Calculated properties

B3 aluminum antimonide / DFT (PBE) (remark: without LO-TO splitting) / maximum zone-center phonon frequency (no LO-TO splitting): 304 cm-1 [experiment: highest zone-centre phonon = 319 cm⁻¹ (infrared reststrahlen reflectivity)]
aluminum nitride in F-43m, No. 216 / DFT (PBE) (remark: without LO-TO splitting) / maximum zone-center phonon frequency (no LO-TO splitting): 643 cm-1 [experiment: AlN (F-43m): highest zone-centre phonon = 646 cm⁻¹ (film, infrared spectroscopic ellipsometry)]
Sr3HfTi2O9 in P4/mmm, No. 123 / MACE-MPA-0+D3(BJ) (machine-learned potential) (remark: without LO-TO splitting) / maximum zone-center phonon frequency (no LO-TO splitting): 825 cm-1
Ti2N2ClBr in Pmm2, No. 25 / DFT-LDA (remark: without LO-TO splitting) / maximum zone-center phonon frequency (no LO-TO splitting): 676 cm-1
trichromium silicide in Fm-3m, No. 225 / PET-OMat-S (machine-learned potential) (remark: without LO-TO splitting) / maximum zone-center phonon frequency (no LO-TO splitting): 365 cm-1
Na6PBi in P-6m2, No. 187 / DFT (PBEsol) (remark: without LO-TO splitting) / maximum zone-center phonon frequency (no LO-TO splitting): 215 cm-1
TiW in Cmmm, No. 65, under uniaxial strain of +1.5% in the [010] direction / DFT (PBE) (remark: without LO-TO splitting) / maximum zone-center phonon frequency (no LO-TO splitting): 228 cm-1
KNbH3 in Pm-3m, -2% biaxial strain in the (111) plane / DFT (PBEsol) (remark: without LO-TO splitting) / maximum zone-center phonon frequency (no LO-TO splitting): 1511 cm-1
Cd3SSe2 in P-3m1, No. 164 / DFT (PBE) (remark: without LO-TO splitting) / maximum zone-center phonon frequency (no LO-TO splitting): 214 cm-1
chalcopyrite copper gallium diselenide, P = 4 GPa / SevenNet-l3i5 (machine-learned potential) (remark: without LO-TO splitting) / maximum zone-center phonon frequency (no LO-TO splitting): 254 cm-1 [experiment: CuGaSe2 (chalcopyrite, I-42d) at ambient pressure: highest zone-centre phonon = 273 cm⁻¹ (single crystal, E mode, Raman)]
ordered HgSe0.5Te0.5 in P-4m2, No. 115 / PET-OMat-S+D3(BJ) (machine-learned potential) (remark: without LO-TO splitting) / maximum zone-center phonon frequency (no LO-TO splitting): 148 cm-1
hcp rhodium, P = 6 GPa / PET-OMat-S (machine-learned potential) (remark: without LO-TO splitting) / maximum zone-center phonon frequency (no LO-TO splitting): 249 cm-1
InAlO3 in R3m, No. 160 / DFT (PBEsol) (remark: without LO-TO splitting) / maximum zone-center phonon frequency (no LO-TO splitting): 648 cm-1
rutile tin dioxide / DFT (PBEsol) (remark: without LO-TO splitting) / maximum zone-center phonon frequency (no LO-TO splitting): 734 cm-1 [experiment: highest zone-centre phonon = 781 cm⁻¹ (Raman)]
cubic Na3PSe4 in I-43m / r2SCAN meta-GGA (remark: without LO-TO splitting) / maximum zone-center phonon frequency (no LO-TO splitting): 412 cm-1
zinc-blende CdSe in F-43m, +2% biaxial strain in the (001) plane, other dimensions held / DFT (PBEsol) (remark: without LO-TO splitting) / maximum zone-center phonon frequency (no LO-TO splitting): 156 cm-1 [experiment: unstrained CdSe (zincblende, F-43m): zone-centre TO phonon = 169 cm⁻¹ (300 K)]
PtCo5Al2 in R-3m, No. 166 / PET-OMat-S (machine-learned potential) (remark: without LO-TO splitting) / maximum zone-center phonon frequency (no LO-TO splitting): 328 cm-1
InGaPAs in P3m1, No. 156 / GFN1-xTB (tight binding) (remark: without LO-TO splitting) / maximum zone-center phonon frequency (no LO-TO splitting): 320 cm-1
rock-salt vanadium monoxide in Fm-3m, No. 225 / DFT (PBE) (remark: not the ground state; doubtful; without LO-TO splitting) / maximum zone-center phonon frequency (no LO-TO splitting): 285 cm-1
Heusler Ni2MnSn in Fm-3m, No. 225 / DFT (PBE) (remark: without LO-TO splitting) / maximum zone-center phonon frequency (no LO-TO splitting): 208 cm-1
RuS2 in Pa-3, on the lattice of RuSe2 / DFT (PBEsol) (remark: without LO-TO splitting) / maximum zone-center phonon frequency (no LO-TO splitting): 332 cm-1
Mg2FeB6 in C2/m, No. 12 / MACE-MPA-0 (machine-learned potential) (remark: without LO-TO splitting) / maximum zone-center phonon frequency (no LO-TO splitting): 866 cm-1
t-hafnium oxide, +2% biaxial (001) strain at constant perpendicular cell length / DFT (PBE) (remark: without LO-TO splitting) / maximum zone-center phonon frequency (no LO-TO splitting): 616 cm-1 [experiment: unstrained HfO2 (P21/c): highest zone-centre phonon = 773 cm⁻¹ (Raman scattering)]
InBSi in P63/mmc, No. 194 / PET-OMAD-S (machine-learned potential) (remark: without LO-TO splitting) / maximum zone-center phonon frequency (no LO-TO splitting): 783 cm-1